Relaxed structures from a DFT study of Nb on Al's site in MgAl2O4 (Fd-3m)

They can include metastable forms and reference structures, such as a clean host or a free molecule. Learned potentials proposed many of the starting structures, and made any amorphous part.

A periodic cell (Al23Mg12NbO48, charge +2), relaxed in r2SCAN with forces of up to 0.12 eV/Å left:
84
Lattice="-8.0847 -4.0424 4.0424 -4.0424 4.0424 8.0847 -4.0424 8.0847 -4.0424" pbc="T T T"
Al -4.026 6.135 -1.945
O -5.915 6.163 -1.922
O -9.981 3.95 -0.098
O -4.144 6.177 -0.083
O -5.953 7.959 -0.114
Al -2.02 2.022 0.012
Al -8.061 4.043 -0.022
Al -6.061 6.062 -0.001
O -3.922 1.908 0.113
O -6.169 4.166 0.115
O -7.978 5.951 0.085
Mg -7.05 1.002 1.016
Mg -11.124 5.07 1
Mg -7.032 9.139 0.951
O -3.922 0.106 1.908
O -10.227 1.894 1.897
O -2.131 1.909 1.914
O -7.985 4.133 1.897
Al -8.097 5.988 1.947
O -6.208 5.964 1.92
Al -2.024 0.009 2.016
Al -4.04 2.022 2.022
Al -6.056 4.033 2.027
O -8.182 -0.098 2.136
Al -10.036 0.006 2.092
O -5.95 2.132 2.128
O -12.223 3.95 2.144
O -4.158 3.938 2.134
O -9.98 6.193 2.144
O -8.188 7.979 2.074
Mg -5.055 -1.002 3.009
Mg -9.083 3.014 3.042
Mg -4.992 7.03 2.992
O -8.199 -1.904 3.926
O -9.989 -0.098 3.945
O -4.159 2.133 3.93
O -5.953 3.927 3.932
O -8.194 6.115 3.927
O -10.051 7.979 3.933
Al -8.082 0 4.043
Al -6.061 2.021 4.031
Al -4.038 4.042 4.04
Al -10.179 5.99 4.028
Nb -8.082 8.085 4.04
O -6.174 0.099 4.14
Al -12.147 4.042 4.063
O -10.227 4.136 4.139
O -12.041 5.951 4.146
O -6.114 8.194 4.147
O -7.967 1.905 4.157
O -7.972 10.053 4.156
Mg -11.11 1.002 5.076
Mg -7.034 5.003 5.091
Mg -11.174 9.14 5.092
O -10.202 5.966 5.915
Al -6.134 -0.005 5.994
O -7.986 0.098 5.95
O -6.163 1.882 5.962
O -12.01 4.168 5.955
O -3.931 4.159 5.955
O -7.974 8.192 6.01
Al -8.095 2.02 6.064
Al -10.098 4.033 6.068
Al -12.125 6.065 6.062
O -9.998 2.134 6.175
O -8.193 3.926 6.171
O -14.046 6.162 6.21
O -5.96 6.203 6.165
O -12.24 7.962 6.171
Mg -5.088 3.081 7.037
Mg -9.118 -1.002 7.07
Mg -9.131 7.03 7.133
O -8.196 2.134 7.966
O -9.993 3.938 7.966
O -12.207 6.176 7.979
Al -10.104 2.021 8.085
Al -8.087 4.042 8.087
Al -14.068 6.137 8.099
O -10.217 0.105 8.203
O -12.012 1.909 8.202
O -6.171 4.159 8.195
O -10.211 1.909 9.994
Al -10.11 0.009 10.101
Al -12.114 2.022 10.104

A periodic cell (Al23Mg12NbO48, atomic moments summing to 1.6 μB), relaxed in r2SCAN with forces of up to 0.25 eV/Å left:
84
Lattice="-8.0847 -4.0424 4.0424 -4.0424 4.0424 8.0847 -4.0424 8.0847 -4.0424" pbc="T T T"
Al -3.998 6.139 -1.962
O -5.932 6.179 -1.92
O -9.944 3.973 -0.125
O -4.164 6.202 -0.066
O -5.978 7.967 -0.101
Al -2.022 2.025 0
Al -8.046 4.042 -0.037
Al -6.061 6.063 0
O -3.928 1.909 0.109
O -6.145 4.16 0.101
O -7.959 5.926 0.066
Mg -7.07 1.016 1.011
Mg -11.154 5.006 0.972
Mg -7.071 9.11 1.001
O -3.933 0.108 1.911
O -2.137 1.912 1.912
O -7.958 4.112 1.861
O -6.191 5.949 1.919
Al -2.025 0.004 2.027
O -10.157 1.954 1.967
Al -4.04 2.021 2.021
Al -6.055 4.039 2.015
Al -8.125 5.988 1.961
O -8.243 7.882 1.958
O -8.166 -0.106 2.15
Al -10.046 0.052 2.079
O -5.944 2.131 2.13
O -4.148 3.935 2.131
O -10.051 6.131 2.075
O -12.25 3.973 2.181
Mg -5.052 -1.015 3.03
Mg -5.041 7.059 3.03
Mg -9.054 3.078 3.07
O -8.289 5.935 3.836
O -8.206 -1.922 3.919
O -4.152 2.133 3.933
O -5.948 3.928 3.934
O -10.167 7.883 3.882
O -9.975 -0.106 3.959
Al -8.083 0 4.042
Al -6.058 2.019 4.042
Al -4.038 4.042 4.04
Al -10.164 5.987 3.999
Nb -8.082 8.086 4.042
O -6.191 0.106 4.126
Al -12.162 4.043 4.079
O -7.96 1.922 4.165
O -10.263 4.111 4.167
O -12.06 5.926 4.166
O -5.998 8.287 4.202
O -7.877 10.235 4.249
Mg -11.114 1.015 5.054
Mg -7.073 5.045 5.052
Mg -11.124 9.11 5.055
O -8 0.106 5.933
O -10.205 5.949 5.934
Al -6.119 -0.052 6.006
O -6.159 1.878 5.966
O -12.024 4.16 5.98
O -3.932 4.158 5.95
Al -8.083 2.018 6.067
Al -10.11 4.039 6.069
Al -12.125 6.064 6.063
O -12.226 7.967 6.147
O -7.923 8.287 6.126
O -9.995 2.131 6.181
O -8.191 3.927 6.177
O -14.045 6.178 6.193
O -5.964 6.207 6.161
Mg -9.095 -1.015 7.073
Mg -5.051 3.041 7.074
Mg -9.095 7.06 7.084
O -8.192 2.134 7.973
O -9.994 3.935 7.977
O -12.191 6.201 7.96
Al -10.103 2.021 8.084
Al -8.084 4.042 8.087
Al -14.087 6.14 8.127
O -10.214 0.108 8.192
O -12.015 1.909 8.197
O -6.174 4.158 8.193
O -10.212 1.911 9.988
Al -10.097 0.003 10.099
Al -12.125 2.024 10.103

A periodic cell (Al23Mg12NbO48, charge -2, atomic moments summing to 1.5 μB), relaxed in r2SCAN with forces of up to 0.26 eV/Å left:
84
Lattice="-8.0847 -4.0424 4.0424 -4.0424 4.0424 8.0847 -4.0424 8.0847 -4.0424" pbc="T T T"
Al -6.078 8.083 -1.997
O -5.938 6.193 -1.905
Al -3.959 6.155 -1.934
O -3.764 4.343 -1.819
O -9.908 3.987 -0.157
Al -8.01 4.038 -0.08
O -6.019 7.976 -0.08
Al -2.007 2.021 0.002
O -7.947 5.9 0.02
Al -6.062 6.057 -0.008
O -4.184 6.227 -0.031
O -3.924 1.915 0.101
O -6.108 4.142 0.059
Mg -11.18 4.921 0.944
Mg -7.086 1.022 1.007
Mg -7.122 9.079 1.092
O -7.928 4.087 1.804
O -3.943 0.115 1.907
O -2.141 1.911 1.915
O -6.187 5.926 1.884
Al -8.163 5.969 1.922
O -8.335 7.801 1.855
O -10.099 2.047 2.024
Al -4.04 2.024 2.019
Al -6.048 4.042 1.988
O -10.114 6.062 2.01
Al -10.029 0.091 2.095
O -5.938 2.134 2.129
O -4.139 3.933 2.132
O -8.132 -0.109 2.185
O -12.282 3.989 2.217
Mg -5.053 -1.013 3.042
Mg -9.019 3.178 3.105
Mg -5.158 7.081 3.09
O -8.39 5.794 3.732
O -10.272 7.801 3.789
O -8.186 -1.936 3.938
O -4.153 2.137 3.942
O -5.96 3.951 3.93
O -9.938 -0.109 3.993
Al -8.075 0.004 4.049
Al -6.066 2.034 4.048
Al -4.051 4.049 4.049
Al -10.202 5.97 3.962
O -6.209 0.122 4.109
Al -12.205 4.039 4.115
Nb -8.058 8.019 4.074
O -7.965 1.946 4.16
O -10.32 4.087 4.196
O -12.104 5.901 4.178
O -7.813 10.293 4.314
Mg -11.117 1.022 5.037
Mg -7.104 5.171 5.023
Mg -11.032 9.078 5.005
O -8.016 0.122 5.915
O -6.179 1.899 5.946
O -10.242 5.924 5.938
Al -6.119 -0.086 6.005
O -12.066 4.141 6.017
O -3.925 4.143 5.96
Al -14.123 8.082 6.047
Al -8.076 2.033 6.059
Al -10.137 4.042 6.076
Al -12.133 6.056 6.063
O -12.205 7.975 6.107
O -9.996 2.134 6.186
O -8.195 3.949 6.165
O -14.031 6.192 6.187
O -5.916 6.184 6.208
Mg -9.033 7.082 6.961
Mg -9.082 -1.013 7.072
Mg -5.023 2.965 7.102
O -12.158 6.225 7.941
O -8.182 2.137 7.972
O -9.992 3.932 7.986
Al -10.104 2.024 8.084
Al -8.076 4.049 8.074
O -10.218 0.115 8.182
O -12.023 1.914 8.201
O -6.165 4.143 8.2
Al -14.061 6.152 8.166
O -13.95 4.337 8.358
O -10.209 1.91 9.984
Al -12.122 2.02 10.118

A periodic cell (Al23Mg12NbO48, charge -1, atomic moments summing to 2.3 μB), relaxed in r2SCAN with forces of up to 0.27 eV/Å left:
84
Lattice="-8.0847 -4.0424 4.0424 -4.0424 4.0424 8.0847 -4.0424 8.0847 -4.0424" pbc="T T T"
Al -3.974 6.128 -1.953
Al -6.064 8.081 -2.008
O -5.927 6.177 -1.914
O -9.924 3.972 -0.14
Al -8.027 4.041 -0.051
O -5.987 7.969 -0.095
Al -2.011 2.022 -0.003
O -7.947 5.911 0.044
Al -6.056 6.061 -0.002
O -4.166 6.214 -0.048
O -3.922 1.907 0.106
O -6.124 4.154 0.089
Mg -7.076 1.016 1.011
Mg -11.158 4.962 0.96
Mg -7.089 9.088 1.039
O -7.938 4.108 1.843
O -3.931 0.108 1.91
O -2.132 1.909 1.912
O -6.182 5.947 1.91
Al -8.135 5.994 1.948
O -8.305 7.848 1.868
O -10.128 2.004 1.991
Al -4.034 2.021 2.02
Al -6.047 4.044 2.004
Al -10.037 0.072 2.082
O -5.936 2.132 2.128
O -4.137 3.933 2.129
O -10.068 6.083 2.051
O -8.143 -0.112 2.171
O -12.258 3.972 2.194
Mg -5.048 -1.016 3.039
Mg -9.036 3.123 3.083
Mg -5.076 7.079 3.055
O -8.308 5.89 3.808
O -10.244 7.849 3.813
O -8.194 -1.938 3.924
O -4.145 2.133 3.935
O -5.943 3.934 3.93
O -9.948 -0.112 3.975
Al -8.075 -0.001 4.043
Al -6.056 2.02 4.044
Al -4.034 4.042 4.04
Al -10.168 5.995 3.983
Nb -8.069 8.076 4.044
O -6.203 0.112 4.111
Al -12.168 4.041 4.09
O -7.957 1.937 4.161
O -10.275 4.109 4.181
O -12.072 5.912 4.171
O -5.897 8.32 4.274
O -7.848 10.264 4.27
Mg -11.107 1.016 5.042
Mg -7.073 5.069 5.043
Mg -11.079 9.088 5.028
O -8.007 0.112 5.916
O -3.922 4.149 5.949
O -10.207 5.947 5.934
Al -6.113 -0.071 6.004
O -6.162 1.89 5.955
O -12.027 4.155 5.994
Al -8.074 2.02 6.062
Al -10.113 4.043 6.071
Al -12.119 6.062 6.062
O -12.212 7.97 6.13
Al -14.126 8.081 6.054
O -9.99 2.132 6.181
O -8.187 3.935 6.175
O -14.031 6.177 6.19
O -5.945 6.193 6.172
O -7.845 8.319 6.218
Mg -9.063 7.078 7.042
Mg -9.079 -1.017 7.07
Mg -5.035 3.016 7.082
O -8.182 2.133 7.973
O -9.989 3.934 7.981
O -12.166 6.215 7.952
Al -10.097 2.021 8.083
Al -8.077 4.041 8.084
Al -14.07 6.129 8.143
O -10.207 0.108 8.186
O -12.012 1.908 8.195
O -6.167 4.149 8.195
O -10.206 1.908 9.985
Al -12.12 2.022 10.107

A periodic cell (Al23Mg12NbO48, charge +1, atomic moments summing to 0.9 μB), relaxed in r2SCAN with forces of up to 0.22 eV/Å left:
84
Lattice="-8.0847 -4.0424 4.0424 -4.0424 4.0424 8.0847 -4.0424 8.0847 -4.0424" pbc="T T T"
Al -4.014 6.138 -1.958
O -5.925 6.169 -1.921
O -9.966 3.962 -0.114
O -4.155 6.188 -0.078
O -5.965 7.966 -0.107
Al -2.021 2.022 0.006
Al -8.058 4.042 -0.025
Al -6.061 6.064 0
O -3.926 1.91 0.112
O -6.158 4.162 0.107
O -7.968 5.939 0.078
Mg -7.059 1.012 1.012
Mg -11.138 5.038 0.988
Mg -7.056 9.12 0.979
O -3.928 0.105 1.91
O -10.191 1.929 1.932
O -2.134 1.911 1.913
O -7.969 4.123 1.882
O -6.198 5.958 1.92
Al -2.024 0.007 2.022
Al -4.04 2.021 2.021
Al -6.056 4.035 2.02
Al -8.109 5.989 1.958
O -8.235 7.931 2.011
O -8.171 -0.101 2.143
Al -10.034 0.033 2.095
O -5.946 2.131 2.129
O -4.152 3.937 2.132
O -10.017 6.156 2.11
O -12.238 3.962 2.16
Mg -5.052 -1.012 3.019
Mg -5.02 7.049 3.014
Mg -9.07 3.046 3.054
O -8.202 -1.914 3.923
O -4.154 2.133 3.93
O -5.95 3.927 3.933
O -8.242 6.023 3.88
O -10.103 7.935 3.891
O -9.98 -0.102 3.956
Al -8.082 0 4.042
Al -6.059 2.02 4.036
Al -4.038 4.043 4.039
Al -10.165 5.987 4.015
Nb -8.083 8.084 4.041
O -6.185 0.101 4.128
Al -12.15 4.043 4.068
O -7.963 1.914 4.162
O -10.242 4.123 4.156
O -12.045 5.941 4.157
O -6.063 8.235 4.193
O -7.923 10.146 4.205
Mg -11.113 1.011 5.065
Mg -7.054 5.018 5.072
Mg -11.145 9.12 5.07
O -7.993 0.101 5.941
O -10.204 5.958 5.927
Al -6.131 -0.033 5.99
O -6.16 1.881 5.964
O -12.018 4.162 5.967
O -3.932 4.158 5.951
Al -8.088 2.02 6.066
Al -10.104 4.035 6.07
Al -12.125 6.064 6.063
O -7.93 8.238 6.072
O -9.996 2.131 6.179
O -8.191 3.927 6.176
O -14.046 6.169 6.2
O -5.962 6.204 6.163
O -12.232 7.965 6.16
Mg -9.105 -1.011 7.072
Mg -5.069 3.067 7.055
Mg -9.109 7.049 7.106
O -8.194 2.132 7.971
O -9.993 3.937 7.973
O -12.205 6.187 7.97
Al -10.104 2.021 8.084
Al -8.085 4.042 8.088
Al -14.085 6.14 8.111
O -10.215 0.105 8.196
O -12.014 1.911 8.198
O -6.173 4.157 8.193
O -10.212 1.912 9.99
Al -10.104 0.007 10.1
Al -12.119 2.022 10.103

A periodic cell (Al51Mg26NbO104, charge +2), relaxed in r2SCAN:
182
Lattice="12.1271 4.0424 0 4.0424 0 12.1271 0 -12.1271 4.0424" pbc="T T T"
Mg 9.104 1.002 1.004
O 1.907 -2.135 1.91
O 9.996 -2.127 1.913
O 4.139 0.088 1.903
O 12.234 0.112 1.919
Al 2.021 -4.039 2.024
Al 8.085 -2.018 2.019
Al 6.068 -0.017 2.017
Al 12.123 2.023 2.023
O 3.932 -4.15 2.133
O 6.174 -1.915 2.128
O 7.971 -0.101 2.13
O 10.209 2.131 2.13
Mg 7.082 -5.044 3.022
Mg 3.031 -1.041 3.031
Mg 11.114 -1.008 3.037
O 6.176 -8.208 3.933
O 3.925 -5.95 3.933
O 12.013 -5.95 3.932
O 2.132 -4.154 3.944
O 10.204 -4.153 3.928
O 7.974 -1.912 3.929
O 6.175 -0.113 3.923
O 12.01 2.126 3.932
Al 8.091 -8.089 4.037
Al 2.017 -6.057 4.028
Al 10.099 -6.065 4.035
Al 4.045 -4.037 4.037
Al 12.099 -4.04 4.018
Al 6.069 -2.029 4.039
Al 8.09 -0.009 4.043
Al 10.105 2.012 4.041
O 4.14 -10.226 4.134
O 1.901 -7.986 4.13
O 1.901 0.088 4.141
O 9.995 -7.972 4.151
O 8.182 -6.174 4.153
O 5.957 -3.942 4.158
O 4.159 -2.133 4.156
O 12.24 -2.134 4.153
O 9.994 0.107 4.156
O 8.194 1.906 4.163
Mg 0.997 -11.13 5.038
Mg 5.102 -7.029 4.992
Mg 13.13 1.014 5.047
Mg 9.091 -3.029 5.05
Mg 5.099 0.95 5.098
O 8.193 -7.967 5.95
O 9.992 -6.176 5.948
O 12.215 -3.943 5.942
Al 4.029 -10.192 5.981
O 5.917 -10.209 5.964
Al 1.937 -8.098 5.979
O 1.919 -6.21 5.961
O 4.164 -3.931 5.954
O 5.956 -2.124 5.954
O 8.186 0.114 5.955
O 10 1.911 5.955
O 3.933 -8.194 6.114
Al 10.108 -8.088 6.057
Al 8.098 -6.059 6.055
Al 6.071 -4.024 6.06
Al 4.043 -2.021 6.064
Al 12.109 -2.015 6.057
Al 10.106 0 6.063
Al 8.103 2.014 6.07
Al 14.141 4.024 6.067
O 2.141 -9.985 6.184
O 12.016 -8.193 6.178
O 6.166 -5.96 6.211
O 7.974 -4.154 6.177
O 2.129 -1.919 6.173
O 10.212 -1.911 6.171
O 3.921 -0.111 6.174
O 12.026 -0.114 6.172
Mg 7.135 -9.143 7.029
Mg 2.986 -4.993 7.029
Mg 11.091 -5.054 7.07
Mg 7.083 -1.014 7.08
O 3.932 -10.056 7.974
O 2.071 -8.195 7.974
O 10.206 -8.203 7.972
O 7.998 -5.944 7.986
O 6.185 -4.131 7.987
O 3.926 -1.909 7.972
O 12.018 -1.907 7.963
O 10.218 -0.107 7.97
Al 1.937 -10.19 8.071
Nb 4.043 -8.085 8.084
Al 12.1 -8.11 8.088
Al 6.149 -5.98 8.099
Al 8.111 -4.018 8.082
Al 10.107 -2.012 8.086
Al 4.04 -0.005 8.09
Al 12.122 0.009 8.084
Al 14.143 2.029 8.088
O 6.015 -7.975 8.195
O 12.215 -6.184 8.184
O 4.153 -6.114 8.195
O 10.005 -3.925 8.198
O 8.202 -2.127 8.195
O 5.953 0.112 8.184
O 14.037 0.113 8.204
O 12.238 1.912 8.198
Mg 9.12 -7.073 9.1
Mg 5.055 -3.002 9.097
Mg 13.078 -2.984 9.14
Mg 9.098 1.009 9.09
O 12.238 -7.973 9.993
O 5.944 -6.185 9.985
O 14.046 -6.167 9.959
O 8.196 -3.934 9.992
O 10.003 -2.131 9.997
O 4.153 0.108 9.995
O 12.241 0.101 9.997
O 14.038 1.915 9.999
O 4.153 -7.976 10.056
Al 12.114 -6.068 10.114
Al 10.104 -4.04 10.112
Al 8.089 -2.022 10.104
Al 6.064 -0.003 10.103
Al 14.145 0.017 10.109
Al 12.127 2.018 10.108
O 6.166 -9.96 10.209
O 7.996 -8.184 10.227
Al 6.147 -8.072 10.191
Al 4.056 -5.979 10.189
O 10.219 -5.951 10.221
O 12.019 -4.161 10.219
O 3.946 -4.131 10.224
O 6.178 -1.907 10.218
O 14.296 -1.918 10.206
O 7.978 -0.112 10.209
O 10.216 2.126 10.214
Mg 11.121 -9.098 11.119
Mg 7.088 -5.039 11.131
Mg 11.109 -1.003 11.122
Mg 15.158 3.035 11.118
Mg 2.984 -9.141 11.177
O 7.972 -9.993 12.016
O 6.184 -8.184 12.04
O 14.255 -8.185 12.012
O 12.029 -5.953 12.016
O 3.945 -5.944 12.036
O 10.217 -4.155 12.019
O 7.977 -1.919 12.012
O 6.179 -0.109 12.017
O 14.264 -0.114 12.011
O 12.014 2.125 12.026
Al 6.068 -10.113 12.142
Al 10.113 -6.062 12.134
Al 12.121 -4.038 12.132
Al 6.064 -2.021 12.127
Al 14.144 -2.014 12.142
Al 8.087 -0.025 12.102
Al 10.111 2.014 12.111
O 4.16 -10.219 12.237
Al 8.113 -8.087 12.151
O 10.007 -7.975 12.241
O 8.198 -6.177 12.238
Al 4.041 -4.018 12.152
O 5.949 -3.933 12.238
O 14.036 -3.92 12.236
O 4.151 -2.124 12.242
O 12.241 -2.125 12.227
O 9.991 0.114 12.243
Mg 13.13 -7.082 13.147
Mg 9.097 -3.036 13.137
Mg 5.053 -7.071 13.163
O 5.95 -10.22 14.036
O 8.204 -7.972 14.045
O 10 -6.174 14.045
O 12.236 -3.925 14.032
Al 10.116 -8.087 14.148
Al 8.09 -6.057 14.146
Al 14.139 -4.041 14.148
Al 4.037 -10.112 14.152
O 3.923 -8.197 14.252
O 12.018 -8.202 14.264
O 14.254 -5.953 14.252
O 6.177 -5.949 14.261
Mg 7.074 -9.099 15.134

A periodic cell (Al51Mg26NbO104, atomic moments summing to 1.6 μB), relaxed in r2SCAN with forces of up to 0.11 eV/Å left:
182
Lattice="12.1271 4.0424 0 4.0424 0 12.1271 0 -12.1271 4.0424" pbc="T T T"
Mg 9.084 1.01 1.013
O 1.909 -2.124 1.92
O 9.993 -2.129 1.914
O 4.151 0.054 1.861
O 12.234 0.123 1.929
Al 2.023 -4.033 2.032
Al 8.086 -2.02 2.021
Al 6.062 -0.01 2.016
Al 12.121 2.025 2.032
O 3.937 -4.146 2.137
O 6.179 -1.916 2.132
O 7.972 -0.109 2.134
O 10.201 2.126 2.134
Mg 7.08 -5.044 3.034
Mg 3.033 -1.008 3.036
Mg 11.11 -1.005 3.031
O 6.174 -8.201 3.938
O 11.999 -5.957 3.912
O 3.931 -5.949 3.936
O 2.133 -4.152 3.94
O 10.202 -4.153 3.915
O 7.973 -1.912 3.933
O 6.17 -0.113 3.931
O 11.993 2.117 3.94
Al 8.083 -8.088 4.044
Al 2.018 -6.064 4.037
Al 10.095 -6.067 4.033
Al 4.044 -4.039 4.047
Al 12.102 -4.038 4.013
Al 6.063 -2.021 4.042
Al 8.077 -0.005 4.047
Al 10.09 2.012 4.043
O 4.151 -10.26 4.11
O 1.878 -7.977 4.112
O 9.992 -7.979 4.15
O 12.235 -2.122 4.146
O 8.188 -6.176 4.15
O 5.955 -3.931 4.154
O 4.152 -2.129 4.154
O 1.857 0.055 4.154
O 9.986 0.105 4.154
O 8.185 1.905 4.16
Mg 0.962 -11.163 5.008
Mg 5.063 -7.061 5.04
Mg 9.104 -3.024 5.045
Mg 5.051 1.007 5.054
Mg 13.136 1.013 5.05
O 9.996 -6.177 5.945
O 12.2 -3.934 5.916
Al 3.992 -10.188 6.002
O 5.93 -10.226 5.954
O 3.883 -8.287 6.004
Al 1.958 -8.135 5.998
O 8.188 -7.973 5.952
O 1.917 -6.205 5.954
O 4.157 -3.93 5.956
O 5.955 -2.124 5.951
O 8.189 0.11 5.958
O 9.992 1.906 5.957
O 2.066 -10.04 6.11
Al 10.094 -8.09 6.064
Al 8.09 -6.057 6.062
Al 6.073 -4.031 6.064
Al 4.042 -2.021 6.064
Al 12.126 -2.02 6.056
Al 10.106 0 6.064
Al 8.085 2.02 6.072
Al 14.139 4.031 6.064
O 11.994 -8.206 6.18
O 6.175 -5.944 6.195
O 7.986 -4.146 6.157
O 2.129 -1.919 6.176
O 10.22 -1.905 6.17
O 3.928 -0.113 6.172
O 12.023 -0.11 6.17
Mg 7.085 -9.109 7.067
Mg 11.117 -5.061 7.068
Mg 3.034 -5.049 7.074
Mg 7.076 -1.013 7.077
O 3.832 -10.23 7.876
O 1.962 -8.287 7.925
Al 1.957 -10.187 8.036
O 10.189 -8.208 7.979
O 8.019 -5.911 7.972
O 6.227 -4.097 7.974
O 3.932 -1.913 7.973
O 12.027 -1.905 7.968
O 10.225 -0.105 7.973
Nb 4.042 -8.086 8.084
Al 12.089 -8.112 8.099
Al 6.128 -5.982 8.134
Al 8.122 -4.015 8.071
Al 10.122 -2.012 8.084
Al 4.04 -0.004 8.08
Al 12.135 0.005 8.081
Al 14.149 2.021 8.085
O 6.123 -7.883 8.245
O 12.192 -6.216 8.197
O 10.022 -3.919 8.191
O 8.218 -2.117 8.188
O 5.951 0.11 8.187
O 14.042 0.113 8.196
O 12.239 1.912 8.194
O 4.253 -5.94 8.293
Mg 9.093 -7.067 9.101
Mg 5.052 -3.034 9.091
Mg 13.127 -3.018 9.103
Mg 9.102 1.005 9.096
O 12.225 -7.982 10.012
O 14.036 -6.184 9.975
O 8.217 -3.921 9.99
O 10.011 -2.126 9.993
O 4.147 0.104 9.991
O 12.24 0.109 9.993
O 14.033 1.916 9.995
O 6.018 -6.129 10.06
Al 12.121 -6.07 10.108
Al 10.117 -4.038 10.106
Al 8.091 -2.024 10.095
Al 6.061 -0.01 10.096
Al 14.15 0.011 10.111
Al 12.126 2.02 10.106
O 6.167 -9.964 10.216
Al 6.126 -8.034 10.172
O 4.201 -7.883 10.165
Al 4.093 -5.981 10.168
O 10.215 -5.95 10.224
O 12.023 -4.154 10.217
O 6.175 -1.918 10.208
O 14.282 -1.901 10.216
O 7.977 -0.123 10.198
O 10.219 2.129 10.214
O 8.011 -8.193 10.254
O 3.934 -4.096 10.266
Mg 3.021 -9.108 11.129
Mg 11.107 -9.103 11.125
Mg 11.128 -1.01 11.114
Mg 15.154 3.028 11.113
Mg 7.122 -5.006 11.162
O 7.977 -10.005 12.024
O 14.256 -8.197 12.016
O 12.023 -5.951 12.019
O 10.219 -4.148 12.02
O 7.979 -1.93 12.002
O 6.172 -0.125 11.999
O 14.245 -0.102 12.024
O 12.014 2.129 12.019
Al 6.065 -10.106 12.133
O 6.206 -8.193 12.058
Al 10.116 -6.06 12.137
O 3.934 -5.909 12.059
Al 12.128 -4.039 12.126
Al 6.064 -2.021 12.128
Al 14.15 -2.012 12.132
Al 8.093 -0.03 12.097
Al 10.104 2.012 12.123
O 4.153 -10.22 12.234
Al 8.108 -8.088 12.156
Al 4.034 -4.012 12.158
O 14.038 -3.927 12.232
O 12.24 -2.129 12.235
O 10.009 0.103 12.23
O 10.009 -7.974 12.254
O 8.212 -6.17 12.258
O 5.955 -3.917 12.255
O 4.148 -2.112 12.253
Mg 5.055 -7.065 13.14
Mg 13.132 -7.083 13.136
Mg 9.1 -3.028 13.142
O 5.949 -10.225 14.038
O 12.236 -3.93 14.033
Al 4.035 -10.111 14.139
O 8.205 -7.974 14.058
O 10.005 -6.172 14.051
Al 14.141 -4.043 14.137
O 3.922 -8.195 14.239
Al 10.113 -8.084 14.159
Al 8.091 -6.059 14.158
O 14.249 -5.956 14.246
O 12.018 -8.197 14.263
O 6.177 -5.945 14.259
Mg 7.071 -9.104 15.157
